Simulation summary

CaTa2O6 (calcium metatantalate) (Fm-3m) | GGA-PBE | lattice constant a: 7.935 Å | density: 6.620 g/cm³ | mean distance to the nearest neighbour: 2.075 Å
Al3B3N4Sb2 (Amm2) | PBE+D3(BJ) | density: 4.227 g/cm³ | mean distance to the nearest neighbour: 1.680 Å | lattice constant a: 5.715 Å | lattice constant b: 3.038 Å | lattice constant c: 18.69 Å | mean distance from the Sb site to its 2 nearest neighbours: 2.280 Å
cubic niobium nitride | r2SCAN meta-GGA | volume: 10.7 Å³ per atom; vs experimental value: volume 10.52 Å³/atom (diffraction)
ZrTi3O8 (Pm), uniaxial strain ε = -1% along [100] | PET-OMat-S (machine-learned potential) | volume: 18.0 Å³ per atom
In2GaAlP2As2 (Pm), Pm site ordering, fraction of unlike pairs = 46% | r2SCAN meta-GGA (remark: doubtful: it includes the strain energy of another functional's geometry) | energy relative to the Pm order with 62% unlike pairs: 20.82 meV/atom
Ag2CoSn (Fm-3m) | r2SCAN meta-GGA | formation energy: 0.44 eV per atom
In2GaSb3 (Imm2), uniaxial strain ε = -0.8% along [010] | GGA-PBEsol | lattice constant a: 4.507 Å | lattice constant b: 13.40 Å | lattice constant c: 6.392 Å | density: 5.720 g/cm³ | mean distance to the nearest neighbour: 2.701 Å | shortest distance from Sb to its first shell of neighbours: 2.642 Å
CaPbTe2 (P4/mmm), +0.8% biaxial strain in the (001) plane | TPSS | computed smallest direct gap: 1.148 eV
CsBrF (I4/mmm), under biaxial strain of +1.5% in the (001) plane, other dimensions fixed | HSE06@PBE | computed smallest direct gap: 3.905 eV
PbZnTe2 (R-3m) | PET-OMAD-S (machine-learned potential) | shear modulus (Hill average): 17.81 GPa | Young's modulus (Hill average): 47.70 GPa | elastic constant C11: 67.35 GPa | elastic constant C12: 38.55 GPa | elastic constant C13: 38.34 GPa | elastic constant C33: 81.06 GPa
Ta3VSe10 (Amm2), under 0.5 GPa | r2SCAN meta-GGA | longest distance from Se to its first shell of neighbours: 2.613 Å | change in volume: -1.589 %
AlInO3 (R3c), ε_biax = +0.8% in the (0001) plane | GGA-PBEsol | energy relative to the unstrained cell: 1.707 meV/atom | mean in-plane stress, positive in tension: 3.608 GPa
CaAg2CrF7 (Ima2) | PBE+U | lattice constant a: 11.24 Å | lattice constant b: 7.856 Å | lattice constant c: 7.913 Å
Hf2ZrS2Se4, 2D slab | r2SCAN meta-GGA (remark: without LO-TO splitting) | highest zone-center phonon: 304 cm⁻¹
zinc-blende GaAs (F-43m), +3% biaxial strain in the (001) plane | GGA-PBE | energy relative to the unstrained cell: 12.84 meV/atom | mean in-plane stress, positive in tension: 2.744 GPa
MoW2Se6, 2D slab | LDA+SOC | electron affinity: 3.88 eV